Simulation summary

CsN3 (space group R-3m) was studied in PBEsol, where its volume per atom equals 26.8 Å³ per atom.
Within HSE06, RbCuZnSe2 (space group Cmme) is found to have a volume per atom of 26.8 Å³ per atom.
Sr2Zn3O5 (space group Immm) was studied in PET-OMat-S (machine-learned potential), where its volume per atom equals 13.4 Å³ per atom.
Within PET-OMat-S (machine-learned potential), Be4CdTe5 (space group I-4m2) (-0.8% uniaxial strain along [001]) is found to have a volume per atom of 25.0 Å³ per atom.
Within rev-vdW-DF2, Ta2W2S7Se (space group P3m1) is found to have a volume per atom of 18.9 Å³ per atom.
Within rVV10, PtV2S4Se2 (space group C2/m) is found to have a volume per atom of 19.1 Å³ per atom.
Ruddlesden–Popper Ba3Hf2S7 (space group I4/mmm) was studied in PET-OMat-S (machine-learned potential), where its volume per atom equals 26.8 Å³ per atom.
AgZnAlSe3 (space group P1) was studied in PBEsol, where its volume per atom equals 23.5 Å³ per atom.
Within PET-OMAD-S (machine-learned potential), MgY2HfO6 (space group R-3) is found to have a volume per atom of 12.4 Å³ per atom.
PdRuF6 (space group R-3) (+0.5% biaxial strain parallel to (0001)) was studied in PBEsol, where its volume per atom equals 12.9 Å³ per atom.
Within r2SCAN, hcp cobalt is found to have a volume per atom of 10.6 Å³ per atom. In the lab, it shows a volume of 11.07 Å³/atom (diffraction).
Y2GeSe (space group R-3m) was studied in r2SCAN, where its volume per atom equals 25.1 Å³ per atom.
Cu2PbTe3 (space group Cm) was studied in PBEsol, where its volume per atom equals 28.9 Å³ per atom.
RhPt2Pd (space group P4/mmm) was studied in HSE06, where its volume per atom equals 14.6 Å³ per atom.
Ge3S2Se4 (space group P3m1) was studied in rVV10, where its volume per atom equals 22.7 Å³ per atom.
ZrWTi2 (space group Fm-3m) was studied in LDA, where its volume per atom equals 16.5 Å³ per atom.
Ba2LaTaO6 (space group R-3) was studied in HSE06, where its volume per atom equals 16.1 Å³ per atom.
NaSnGaF6 (space group P312) was studied in PBEsol, where its volume per atom equals 14.4 Å³ per atom.
Within vdW-DF-cx, lithium niobite (space group R3m) is found to have a volume per atom of 9.7 Å³ per atom. As measured, LiNbO2 (P63/mmc) has a volume of 9.66 Å³/atom (diffraction).
Within WC, CsAlH2 (space group Cmcm) is found to have a volume per atom of 22.8 Å³ per atom.
Within r2SCAN, barium azide (space group Fddd) is found to have a volume per atom of 17.2 Å³ per atom.
CdI2-type tin diselenide was studied in rVV10, where its volume per atom equals 27.0 Å³ per atom. In the lab, it shows a volume of 25.64 Å³/atom (diffraction).
Within SevenNet-0 (machine-learned potential), YMgAl (space group P-62m) is found to have a volume per atom of 23.3 Å³ per atom.
YNi3Zn2 (space group P6/mmm) was studied in MACE-MPA-0 (machine-learned potential), where its volume per atom equals 14.8 Å³ per atom.